* LaTiAsO6 (P6322): r2SCAN+U calculated direct gap E_g^dir 3.45 eV
* HfGeO4 (I41/a): r2SCAN, Reuss's bound at 300 K bulk modulus in the Reuss approximation at room temperature from the r2SCAN meta-GGA 227.1 GPa; vs lab value: bulk modulus 242 GPa (high-pressure angle-dispersive powder X-ray diffraction)
* ZnCoS2 (zinc cobalt sulfide) (#115): r2SCAN ρ 4.15 g/cc, formation energy ΔE_cp relative to the most competing phases 13 meV per atom, cohesive energy E_c 3.74 eV/atom
* AgBS2 (#122), carriers: both: a thermal average over PBEsol's bands (fitted to HSE06's, with spin-orbit coupling) HSE06 conductivity effective mass of electrons 0.370 m₀, hole conductivity effective mass (HSE06 bands) 1.001 m₀